{"formula": "ScInN2", "sg": "P3m1", "xc": "DFT-PBEsol", "elastic stiffness constant C33 [GPa]": 158.7, "elastic stiffness constant C44 [GPa]": 48.71, "νH": 0.348, "longitudinal sound speed in the polycrystalline material [km/s]": 6.187, "shear sound speed (polycrystalline) [km/s]": 2.988, "elastic Debye temperature θD [K]": 407.7}
{"formula": "NbTi3N4", "sg": "P4/mmm", "xc": "DFT-PBEsol", "elastic stiffness constant C33 [GPa]": 683.5, "elastic stiffness constant C44 [GPa]": 147.0, "νH": 0.250, "longitudinal sound speed in the polycrystalline material [km/s]": 9.392, "shear sound speed (polycrystalline) [km/s]": 5.421, "elastic Debye temperature θD [K]": 842.1}
{"formula": "RbYS2", "sg": "R-3m", "case": "-1% biaxial strain in the (0001) plane", "xc": "DFT-PBEsol", "elastic stiffness constant C33 [GPa]": 88.49, "elastic stiffness constant C44 [GPa]": 29.00, "strain energy [meV atom⁻¹]": 1.720, "mean biaxial stress (tension positive) [GPa]": -1.016, "νH": 0.249, "longitudinal sound speed in the polycrystalline material [km/s]": 4.822}
{"formula": "TiTaVAl5", "sg": "P4/mmm", "xc": "DFT-PBEsol", "elastic stiffness constant C33 [GPa]": 228.8, "elastic stiffness constant C44 [GPa]": 104.4, "νH": 0.243}
{"formula": "AlScN₂", "sg": "P4̄m2", "xc": "DFT-PBEsol", "elastic stiffness constant C33 [GPa]": 226.9, "elastic stiffness constant C44 [GPa]": 70.33, "νH": 0.346, "longitudinal sound speed in the polycrystalline material [km/s]": 8.551, "shear sound speed (polycrystalline) [km/s]": 4.149, "elastic Debye temperature θD [K]": 601.7}
{"formula": "3R-copper aluminum oxide", "case": "under 8 GPa", "xc": "DFT-PBEsol", "elastic stiffness constant C33 [GPa]": 664.4, "elastic stiffness constant C44 [GPa]": 33.38, "νH": 0.327}
{"formula": "beta-AgI", "sg": "P63mc", "xc": "DFT-PBEsol", "elastic stiffness constant C33 [GPa]": 47.98, "elastic stiffness constant C44 [GPa]": 5.48, "νH": 0.413, "longitudinal sound speed in the polycrystalline material [km/s]": 2.706, "shear sound speed (polycrystalline) [km/s]": 1.044, "elastic Debye temperature θD [K]": 109.3, "observed": "C33 = 35.4 GPa (β, single crystal, 298 K, constant electric field), C44 = 3.7 GPa (wurtzite, 298 K), Poisson's ratio = 0.4 (β), Debye temperature = 116 K (β, single crystal); AgI (B3, F-43m): transverse speed of sound = 0.86 km/s (polycrystal); AgI (phase not stated): longitudinal speed of sound = 2.29 km/s (298 K)"}
{"formula": "W₃VN₄", "sg": "P6̄m2", "xc": "DFT (r2SCAN)", "elastic stiffness constant C33 [GPa]": 766.7, "elastic stiffness constant C44 [GPa]": 155.4, "νH": 0.275, "longitudinal sound speed in the polycrystalline material [km/s]": 6.854, "shear sound speed (polycrystalline) [km/s]": 3.818, "elastic Debye temperature θD [K]": 591.6}
{"formula": "Co₆MoTi", "sg": "P6̄m2", "xc": "DFT-PBEsol", "elastic stiffness constant C33 [GPa]": 527.2, "elastic stiffness constant C44 [GPa]": 124.7, "νH": 0.277, "longitudinal sound speed in the polycrystalline material [km/s]": 6.988, "shear sound speed (polycrystalline) [km/s]": 3.883, "elastic Debye temperature θD [K]": 578.6}
{"formula": "rutile SnO2", "sg": "P42/mnm", "xc": "DFT-PBEsol", "elastic stiffness constant C33 [GPa]": 405.9, "elastic stiffness constant C44 [GPa]": 89.66, "νH": 0.301, "observed": "C33 = 449.6 GPa (cassiterite (rutile structure), 298 K), C44 = 103.1 GPa (cassiterite (rutile structure), 298 K), Poisson's ratio = 0.29 (298 K)"}
{"formula": "BaAlGeH", "sg": "P3m1", "xc": "DFT-PBEsol", "elastic stiffness constant C33 [GPa]": 63.19, "elastic stiffness constant C44 [GPa]": 43.52, "νH": 0.189, "longitudinal sound speed in the polycrystalline material [km/s]": 4.676, "shear sound speed (polycrystalline) [km/s]": 2.895, "elastic Debye temperature θD [K]": 346.2}
{"formula": "AlGa₂InP₄", "sg": "P4̄2m", "xc": "DFT-PBEsol", "elastic stiffness constant C33 [GPa]": 123.4, "elastic stiffness constant C44 [GPa]": 56.97, "νH": 0.266, "empirical-model Hv [GPa]": 6.676, "longitudinal sound speed in the polycrystalline material [km/s]": 5.944, "shear sound speed (polycrystalline) [km/s]": 3.356}
{"formula": "indium(I) iodide", "sg": "P6₃/mmc", "xc": "DFT-PBEsol", "elastic stiffness constant C33 [GPa]": 29.82, "elastic stiffness constant C44 [GPa]": 14.50, "νH": 0.360}
{"formula": "3R-silver indium oxide", "case": "+1% biaxial strain parallel to (0001)", "xc": "DFT-PBEsol", "elastic stiffness constant C33 [GPa]": 307.3, "elastic stiffness constant C44 [GPa]": 11.90, "strain energy [meV atom⁻¹]": 1.386, "mean biaxial stress (tension positive) [GPa]": 1.876, "νH": 0.378}
{"formula": "gallium nitride", "case": "under 9 GPa", "xc": "DFT-PBEsol", "elastic stiffness constant C33 [GPa]": 429.6, "elastic stiffness constant C44 [GPa]": 90.72, "νH": 0.297, "longitudinal sound speed in the polycrystalline material [km/s]": 7.630, "shear sound speed (polycrystalline) [km/s]": 4.101, "elastic Debye temperature θD [K]": 614.9, "observed": "GaN (P63mc) at ambient pressure: Poisson's ratio = 0.183 (298 K), longitudinal speed of sound = 7.8 km/s (from the single-crystal elastic constants), transverse speed of sound = 4.44 km/s (from the single-crystal elastic constants), Debye temperature = 608 K; GaN (wurtzite, P63mc) at ambient pressure: C33 = 398 GPa, C44 = 101 GPa"}
{"formula": "2H-tin disulfide", "xc": "PBE+D3(BJ)", "elastic stiffness constant C33 [GPa]": 31.01, "elastic stiffness constant C44 [GPa]": 11.57, "νH": 0.235, "observed": "C33 = 39 GPa (2H (also labelled 1T), trigonal berndtite, single crystal, 295 K, rho*v_L^2 from time-domain Brillouin scattering velocity)"}
{"formula": "Zr₂Nb₂CN", "sg": "P4mm", "xc": "DFT-PBEsol", "elastic stiffness constant C33 [GPa]": 301.1, "elastic stiffness constant C44 [GPa]": 62.17, "direction-averaged Drude plasma frequency [eV]": 4.313, "unscreened plasma energy in the basal plane [eV]": 4.997, "intraband plasma frequency ωp (E ∥ c) [eV]": 2.424, "⟨ρλ⟩ (orientational average) [10⁻¹⁶ Ω m²]": 11.63}
{"formula": "rhombohedral germanium telluride", "case": "under 2 GPa", "xc": "DFT-PBEsol", "elastic stiffness constant C33 [GPa]": 74.22, "elastic stiffness constant C44 [GPa]": 55.38, "νH": 0.208, "longitudinal sound speed in the polycrystalline material [km/s]": 4.058, "shear sound speed (polycrystalline) [km/s]": 2.465, "elastic Debye temperature θD [K]": 276.6, "observed": "GeTe (R3m) at ambient pressure: longitudinal speed of sound = 3437 m/s, transverse speed of sound = 1.8 km/s (polycrystal, resonant ultrasound spectroscopy), Debye temperature = 166 K (calorimetric, from liquid-helium-range heat capacity); GeTe (rhombohedral, R3m) at ambient pressure: Poisson's ratio = 0.25 (ceramic, 300 K, derived from ultrasonic sound velocities)"}
{"formula": "Al₂InN₃", "sg": "P3m1", "xc": "DFT-PBEsol", "elastic stiffness constant C33 [GPa]": 380.4, "elastic stiffness constant C44 [GPa]": 68.88, "νH": 0.289, "empirical-model Hv [GPa]": 12.84, "longitudinal sound speed in the polycrystalline material [km/s]": 7.697, "shear sound speed (polycrystalline) [km/s]": 4.193}
{"formula": "GaSc₂N₃", "sg": "P3̄m1", "xc": "DFT-PBEsol", "elastic stiffness constant C33 [GPa]": 431.3, "elastic stiffness constant C44 [GPa]": 97.88, "νH": 0.270, "longitudinal sound speed in the polycrystalline material [km/s]": 8.416, "shear sound speed (polycrystalline) [km/s]": 4.728, "elastic Debye temperature θD [K]": 714.1}
{"formula": "zircon-type yttrium arsenate", "sg": "I4₁/amd", "xc": "DFT-PBEsol", "elastic stiffness constant C33 [GPa]": 318.5, "elastic stiffness constant C44 [GPa]": 62.08, "νH": 0.318, "longitudinal sound speed in the polycrystalline material [km/s]": 6.637, "shear sound speed (polycrystalline) [km/s]": 3.430, "elastic Debye temperature θD [K]": 485.0}
{"formula": "α-MgH2", "sg": "P42/mnm", "xc": "DFT-PBEsol", "elastic stiffness constant C33 [GPa]": 132.0, "elastic stiffness constant C44 [GPa]": 36.48, "νH": 0.239, "longitudinal sound speed in the polycrystalline material [km/s]": 8.091, "shear sound speed (polycrystalline) [km/s]": 4.737, "elastic Debye temperature θD [K]": 725.2}
{"formula": "calcium cyanamide", "sg": "R3̄m", "xc": "DFT (LDA)", "elastic stiffness constant C33 [GPa]": 234.1, "elastic stiffness constant C44 [GPa]": 3.20, "νH": 0.407}
{"formula": "MoWC", "sg": "I4̄m2", "xc": "DFT-PBEsol", "elastic stiffness constant C33 [GPa]": 526.1, "elastic stiffness constant C44 [GPa]": 161.6, "direction-averaged Drude plasma frequency [eV]": 4.748, "unscreened plasma energy in the basal plane [eV]": 4.897, "intraband plasma frequency ωp (E ∥ c) [eV]": 4.434, "⟨ρλ⟩ (orientational average) [10⁻¹⁶ Ω m²]": 11.65}
{"formula": "NaHF2", "sg": "R-3m", "xc": "DFT-PBE", "elastic stiffness constant C33 [GPa]": 90.43, "elastic stiffness constant C44 [GPa]": 6.47, "νH": 0.344, "longitudinal sound speed in the polycrystalline material [km/s]": 4.746, "shear sound speed (polycrystalline) [km/s]": 2.313, "elastic Debye temperature θD [K]": 332.5}
{"formula": "GeSi3", "sg": "P3m1", "xc": "DFT-PBEsol", "elastic stiffness constant C33 [GPa]": 201.2, "elastic stiffness constant C44 [GPa]": 46.02, "νH": 0.225, "empirical-model Hv [GPa]": 8.904, "longitudinal sound speed in the polycrystalline material [km/s]": 7.245, "shear sound speed (polycrystalline) [km/s]": 4.318}
{"formula": "akimotoite (MgSiO3)", "sg": "R-3", "xc": "DFT-PBEsol", "elastic stiffness constant C33 [GPa]": 352.1, "elastic stiffness constant C44 [GPa]": 102.8, "νH": 0.242, "longitudinal sound speed in the polycrystalline material [km/s]": 9.900, "shear sound speed (polycrystalline) [km/s]": 5.773, "elastic Debye temperature θD [K]": 922.2, "observed": "C33 = 382 GPa (ilmenite, single crystal), C44 = 106 GPa (ilmenite structure, 298 K), Poisson's ratio = 0.24 (akimotoite), longitudinal speed of sound = 10.1 km/s (ilmenite, 298 K, isotropic average from elastic moduli), transverse speed of sound = 5.89 km/s (ilmenite, 298 K, isotropic average from elastic moduli), Debye temperature = 943 K (ilmenite, 298 K, from elastic constants, from room-temperature elastic moduli)"}
{"formula": "Pd₂LaGe₂", "sg": "I4/mmm", "xc": "DFT-PBEsol", "elastic stiffness constant C33 [GPa]": 176.8, "elastic stiffness constant C44 [GPa]": 50.05, "νH": 0.338, "longitudinal sound speed in the polycrystalline material [km/s]": 4.498, "shear sound speed (polycrystalline) [km/s]": 2.227, "elastic Debye temperature θD [K]": 279.1, "observed": "Debye temperature = 291 K (ThCr2Si2-type, calorimetric, thermal relaxation calorimetry)"}
{"formula": "rutile rhodium dioxide", "xc": "DFT-PBEsol", "elastic stiffness constant C33 [GPa]": 568.4, "elastic stiffness constant C44 [GPa]": 116.4, "νH": 0.334}
{"formula": "zircon-type ZrSiO₄", "case": "under 20 GPa", "xc": "DFT-PBEsol", "elastic stiffness constant C33 [GPa]": 563.8, "elastic stiffness constant C44 [GPa]": 114.1, "νH": 0.340, "longitudinal sound speed in the polycrystalline material [km/s]": 9.561, "shear sound speed (polycrystalline) [km/s]": 4.713, "elastic Debye temperature θD [K]": 728.2, "observed": "ZrSiO4 (I41/amd) at ambient pressure: C33 = 490.8 GPa (single crystal, 295 K, adiabatic); ZrSiO4 (zircon, I41/amd) at ambient pressure: C44 = 113.3 GPa, Poisson's ratio = 0.25 (298 K), longitudinal speed of sound = 8.935 km/s (single crystal, 298 K, Hill average from single-crystal elastic constants, ultrasonic pulse), transverse speed of sound = 4.828 km/s (single crystal, 298 K, Hill average from single-crystal elastic constants, ultrasonic pulse), Debye temperature = 725 K (derived from elastic constants)"}
{"formula": "Nb₂TaC₃", "sg": "P3̄m1", "xc": "DFT (r2SCAN)", "elastic stiffness constant C33 [GPa]": 566.7, "elastic stiffness constant C44 [GPa]": 250.0, "direction-averaged Drude plasma frequency [eV]": 7.147, "unscreened plasma energy in the basal plane [eV]": 7.190, "intraband plasma frequency ωp (E ∥ c) [eV]": 7.061, "⟨ρλ⟩ (orientational average) [10⁻¹⁶ Ω m²]": 8.147}
{"formula": "rhombohedral aluminum carbide", "case": "ε_[0001] = +1.6%, uniaxial", "xc": "DFT-PBEsol", "elastic stiffness constant C33 [GPa]": 338.0, "elastic stiffness constant C44 [GPa]": 101.6, "strain energy [meV atom⁻¹]": 3.065, "stress along the uniaxial loading direction (positive for tension) [GPa]": 5.442, "νH": 0.213, "longitudinal sound speed in the polycrystalline material [km/s]": 10.21}